First-principles data

r²SCAN gives interstitial N in Sr5Al9 (R-3m) (remark: in a cell of 14 atoms) a single-atom nitrogen binding energy in the host of 1.25 eV and an effective volume of one added nitrogen atom of 9.6 Å3. r2SCAN+rVV10 predicts that Gd3TlO (Pm-3m) has a bulk modulus K of 86 GPa. r2SCAN+rVV10 predicts that triclinic Cu₃ZrSe₃ (P-1, triclinic) has a rigidity modulus of 32 GPa and a modulus of elasticity in tension of 83 GPa. r²SCAN predicts that hexagonal BaPdAs (P-6m2, hexagonal) has an E_form of -1.1 eV per atom. HSE predicts that PbBi2S4 (Pnma) has a calculated bandgap energy of 1.5 eV. r²SCAN predicts that trigonal Ag₈Al₇NbO₁₆ (P-3m1, trigonal) has a rigidity modulus of 42 GPa and a modulus of elasticity in tension of 116 GPa. r²SCAN predicts that the (010) surface of monoclinic As2Se3 (P21/c) (remark: on (010), next to As and Se) has a r2SCAN E_act for surface dissociation of H₂ (gas-phase initial state) of 1.734 eV, a r2SCAN transition-state energy for H₂ dissociation of 1.73 eV and a r2SCAN energy of H₂ fragments coadsorbed on neighboring sites of 1.10 eV. HSE predicts that monoclinic AgCrP₂Se₆ (C2, monoclinic) has a calculated bandgap energy of 1.4 eV. As measured, GdMgAu (P-62m) has a volume of 22.72 Å³/atom (diffraction). r²SCAN gives hexagonal GdMgAu (P-62m, hexagonal) a volume per atom of 23 Å³/atom. r2SCAN+rVV10 gives hexagonal Sc₃InN₂ (P6₃/mmc, hexagonal) a bulk modulus K of 133 GPa. r²SCAN gives ThPt4Ga6 (P-6m2) a calculated bandgap energy of 0.0 eV. r²SCAN gives orthorhombic YNiGe₃ (Cmmm, orthorhombic) a bulk modulus K of 106 GPa. optB86b-vdW gives Ge2Te3 (P-31m) a volume per atom of 29 Å³/atom. r²SCAN gives tetragonal Ti₂GaAl(100) (P4/mmm, tetragonal) a surface energy σ of 1.7 J/m^2. r2SCAN+rVV10 gives ilmenite-type CuVO3 (R-3) a ρ_calc of 5.53 g/cc, a formation energy with respect to competing phases of -21 meV per atom and a cohesive energy of 5.49 eV per atom. r2SCANh gives monoclinic Tl₈HfTi₇W₈O₄₀F₈ (Cm, monoclinic) a volume per atom of 15 Å³/atom. r²SCAN gives monoclinic Cu₂HgGeSe₂S₂(100) (C2, monoclinic) (remark: on (100), next to Cu and S) a r2SCAN E_act for surface dissociation of H₂ (gas-phase initial state) of 1.492 eV, a r2SCAN energy of H₂ fragments coadsorbed on neighboring sites of 1.45 eV and a r2SCAN transition-state energy for H₂ dissociation of 1.49 eV. a Pourbaix diagram (r2SCAN, with tabulated energies of ions and oxides) predicts that orthorhombic Zr₃AlC (Cmcm, orthorhombic) (pH: 2) has a ΔG_pbx (pH 2, 0.4 V) of 5.27 eV per atom, a mole fraction of constituent elements other than O and H leached or evolved as gas at 0.4 V, pH 2 of 40 % and a volume ratio of oxygen-containing solid products to the parent phase at pH 2 and 0.4 V of 1.2. r2SCAN+U gives hexagonal KV₃Si₂O₉ (P6₃/mmc, hexagonal) an E_form of -2.8 eV per atom. r2SCAN+rVV10 predicts that tetragonal RbNaO (P4/nmm, tetragonal) has a bulk modulus K of 43 GPa. r2SCAN+rVV10 predicts that the (001) surface of Cd2Si2SbP3 (C2) has a surface energy σ of 0.8 J/m^2. r²SCAN predicts that PbFCl-type PrOCl (P4/nmm, tetragonal) has a r2SCAN high-frequency relative permittivity of 4.09. r²SCAN predicts that orthorhombic TiMoPd₆(102) (Pmm2, orthorhombic) has a surface energy σ of 2.0 J/m^2. the study of a defect (r2SCAN, against HSE06's band edges) gives Na at an interstitial site in tetragonal Ag₂CuPS₄ (I-4, tetragonal) a defect formation enthalpy at mid-gap EF under the growth conditions most favourable to the defect of 1.70 eV and an interstitial E_f at EF = Eg/2 (elemental chemical potential) of -0.50 eV. r2SCAN+rVV10 gives monoclinic Ni₃TeSe (P2₁/m, monoclinic) (remark: with most of the surface rearranged) a degree of elongation of the equilibrium particle shape of 1.1, a flatness of the equilibrium crystal habit of 1.53, an area fraction of the dominant facet family in the Wulff shape of 36 %, a weighted surface energy γ̄ (Wulff shape) of 0.697 J/m^2 and a formation energy of a 5 nm nanoparticle of -0.080 eV per atom. r²SCAN gives La2MgMnO6 (R-3) a volume per atom of 12 Å³/atom. r2SCAN+rVV10 predicts that tetragonal Zn₃BeTe₄(001) (I-42m, tetragonal) has a surface energy σ of 0.7 J/m^2. r2SCAN+rVV10 gives monoclinic PtCr₂O₈ (C2/m, monoclinic) a magnetic moment per atom of 0.0 μB per atom. r²SCAN gives triclinic FeAl₁₅Sn₈O₃₂ (P1, triclinic) an E_form of -2.6 eV per atom. r²SCAN gives the neutral O vacancy in orthorhombic HfTiO₄ (P2₁2₁2, orthorhombic) (O-rich conditions) a formation energy of 5.8 eV. r²SCAN gives Co11PdGa24 (I4/mmm) a largest site-resolved magnetic moment of 0.45 Bohr magnetons, a magnetization of 0.02 T, a magnitude of the spin polarization at the Fermi level of 10 % and an energy of the lowest non-ferromagnetic order relative to the ferromagnetic state of 5 meV per magnetic atom. Measurements on Li4WO5 (P-1) find an optical gap of 4.12 eV (powder, absorption onset in UV-Vis diffuse reflectance). HSE predicts that triclinic Li₄WO₅ (P-1, triclinic) has a calculated bandgap energy of 5.2 eV.